Within PET-OMAD-S+D3(BJ) (machine-learned potential), ZrPtS2Se2 (space group Pm) is found to have an atomic volume of 19.7 Å^3/atom.

Within PET-OMat-S (machine-learned potential), FeNiB2 (space group Pmc21) is found to have an atomic volume of 7.9 Å^3/atom.

Within PBE+D4, rhombohedral Sb2Se3 (space group R-3m) is found to have an atomic volume of 26.2 Å^3/atom. Experimentally, Sb2Se3 (Pnma) has a volume of 27.09 Å³/atom (diffraction).

TaRu3 (space group Pm-3m) was studied in r²SCAN, where its atomic volume equals 14.6 Å^3/atom.

Within GGA-PBEsol, Zn2Al3 (space group C2/m) is found to have an atomic volume of 15.5 Å^3/atom.

Within rVV10, Ge4NF4Cl (space group Cm) is found to have an atomic volume of 20.2 Å^3/atom.

Within MACE-MPA-0 (machine-learned potential), ThPb (space group R-3m) is found to have an atomic volume of 30.3 Å^3/atom. When ThPb (I41/amd) is measured, the volume is 29.15 Å³/atom (diffraction).

Within SevenNet-l3i5 (machine-learned potential), Sn5Ge11 (space group Pm) is found to have an atomic volume of 27.4 Å^3/atom.

δ-TiH2 (space group Fm-3m) was studied in GGA-PBE, where its atomic volume equals 7.2 Å^3/atom. Experimentally, TiH2 (Fm-3m) has a volume of 7.25 Å³/atom (diffraction).

Mg3ZnO4 (space group Pm-3m) was studied in RPBE, where its atomic volume equals 10.2 Å^3/atom.

SnGeO4 (space group Pmn21) was studied in SevenNet-0 (machine-learned potential), where its atomic volume equals 11.1 Å^3/atom.

Within SevenNet-0 (machine-learned potential), β-Cu2HgI4 (space group I-42m) is found to have an atomic volume of 34.5 Å^3/atom. In the lab, it shows a volume of 32.45 Å³/atom (diffraction).

Within SevenNet-0 (machine-learned potential), MnNi3Ti2O8 (space group R-3m) is found to have an atomic volume of 11.0 Å^3/atom.

RhPd2 (space group P-3m1) was studied in DFT-LDA, where its atomic volume equals 13.8 Å^3/atom.

InW3 (space group Fm-3m) was studied in GGA-PBE, where its atomic volume equals 17.1 Å^3/atom.

Si3Ge2C7 (space group Cm) was studied in r²SCAN, where its atomic volume equals 11.3 Å^3/atom.

Within SevenNet-0 (machine-learned potential), AlGa2P3O12 (space group C2) is found to have an atomic volume of 13.7 Å^3/atom.

Within DFT-LDA, Bi3Sb3SeS2Te6 (space group Cm) is found to have an atomic volume of 29.3 Å^3/atom.

Within GGA-PBE, B2 NiAl (space group Pm-3m) is found to have an atomic volume of 12.1 Å^3/atom. Measurements on it find a volume of 11.96 Å³/atom (diffraction).

Within GGA-PBEsol, TaNbCN (space group R-3m) is found to have an atomic volume of 10.8 Å^3/atom.

hexagonal Mg2Ni was studied in GGA-PBEsol, where its atomic volume equals 16.6 Å^3/atom. Measurements on it find a volume of 17.25 Å³/atom (diffraction).

Within GGA-PBE, BaNi2As2 (space group C2/m) is found to have an atomic volume of 20.5 Å^3/atom.

Within SevenNet-l3i5 (machine-learned potential), β-quartz GeO2 (space group P6222) is found to have an atomic volume of 16.8 Å^3/atom. In the lab, GeO2 (P42/mnm) shows a volume of 9.20 Å³/atom (diffraction).

WTiO4 (space group Cmmm) was studied in GGA-PBEsol, where its atomic volume equals 10.8 Å^3/atom.